Calculated properties

According to BEEF-vdW, AlInO₃ (No. 12) has an atomic volume of 12.1 Å³/atom.

According to DFT-HSE06, Ag₂LaSrSb₂ (No. 164) has an atomic volume of 27.9 Å³/atom.

According to DFT-PBEsol, Cs2AgInCl6 double perovskite (Fm-3m) has an atomic volume of 28.0 Å³/atom. Experimentally, Cs2AgInCl6 (Fm-3m) has a volume of 28.68 Å³/atom (213 K, diffraction).

According to optB88-vdW, La₂B₂O₄SeS (No. 8) has an atomic volume of 22.3 Å³/atom.

At the DFT (LDA) level, Mg2ZnCdSe4 (Cm) shows an atomic volume of 24.7 Å³/atom.

At the DFT-r2SCAN level, Mo₂WNb₂ (No. 139) shows an atomic volume of 16.5 Å³/atom.

According to DFT-r2SCAN, Al₃BSbAs₃ (No. 38) has an atomic volume of 21.9 Å³/atom.

At the PET-OMat-S (machine-learned potential) level, In₄Au₂Cu (No. 166) shows an atomic volume of 22.9 Å³/atom.

At the DFT-r2SCAN level, Zn₃Hg₂S₂Te₃ (No. 44) (uniaxially strained by +2% along [100]) shows an atomic volume of 27.4 Å³/atom.

At the DFT-HSE06 level, Zn₄PbSeTe₄ (No. 139) shows an atomic volume of 24.9 Å³/atom.

At the rigid-ion Morse (force field) level, SnSiO4 (P2221) shows an atomic volume of 22.1 Å³/atom.

At the DFT-HSE06 level, Al₄Ni₃Fe (No. 123) shows an atomic volume of 11.6 Å³/atom.

According to MACE-MPA-0 (machine-learned potential), strontium orthoplumbate (No. 139) has an atomic volume of 16.7 Å³/atom. In the lab, Sr2PbO4 (Pbam) shows a volume of 15.47 Å³/atom (diffraction).

At the PET-MAD-S 1.6 (machine-learned potential) level, stannic sulfide (No. 58) shows an atomic volume of 26.8 Å³/atom.

At the HSE12s level, Y6Sb3AsSe2 (C2) shows an atomic volume of 26.8 Å³/atom.

According to DFT-r2SCAN, cubic antiperovskite Ca₃SiO has an atomic volume of 20.7 Å³/atom. Experiment gives Ca3SiO (Pnma) a volume of 20.98 Å³/atom (diffraction).

At the DFT-HSE06 level, Na2TlInBr4 (P2/m) shows an atomic volume of 32.3 Å³/atom.

At the DFT-r2SCAN level, Zn₂Cu₂CdSe₅ (No. 160) shows an atomic volume of 22.7 Å³/atom.

According to DFT-HSE06, Sn₂PbMgTe₄ (No. 10) (biaxially strained by +3% in the (001) plane) has an atomic volume of 32.3 Å³/atom.

At the r2SCANh+SOC level, Ga₂SbB₂P₅ (No. 8) shows an atomic volume of 19.3 Å³/atom.

At the MACE-MPA-0 (machine-learned potential) level, ZrPtPdAu (Pmmm) shows an atomic volume of 17.1 Å³/atom.

At the r2SCAN+D3(BJ) level, NaICl₂ (No. 194) shows an atomic volume of 31.0 Å³/atom.

At the PET-OMat-S (machine-learned potential) level, Hg₂MgSe₃ (No. 8) shows an atomic volume of 29.4 Å³/atom.

According to DFT-r2SCAN, ZnMg₂O₃ (No. 71) has an atomic volume of 9.4 Å³/atom.

According to DFT-r2SCAN, Ag₂Rb₂SeTe (No. 187) (biaxially strained by -3% in the (101̄0) plane) has an atomic volume of 30.8 Å³/atom.

At the MACE-MPA-0 (machine-learned potential) level, barium aluminum niobate (No. 225) (uniaxially strained by +2% along [111]) shows an atomic volume of 13.2 Å³/atom.

According to PET-OMat-S (machine-learned potential), Ba₂K₂AsP (No. 115) has an atomic volume of 39.2 Å³/atom.

According to DFT-PBEsol, L12 Ni₃V (No. 221) has an atomic volume of 10.9 Å³/atom. Measurements on Ni3V (I4/mmm) find a volume of 11.31 Å³/atom (diffraction).

At the DFT-HSE06 level, Sn₄CuPd₂ (No. 166) shows an atomic volume of 20.8 Å³/atom.

According to DFT-PBEsol, Hg₄ZnCdSe₄Te₂ (No. 8) (at 4 GPa) has an atomic volume of 27.4 Å³/atom.

At the PET-OMat-S (machine-learned potential) level, In7P2As3Sb2 (R3m) (-1.5% uniaxial strain along [1-100]) shows an atomic volume of 30.4 Å³/atom.

According to PET-OMat-S+D3(BJ) (machine-learned potential), TaKSe₂ (No. 187) has an atomic volume of 22.0 Å³/atom.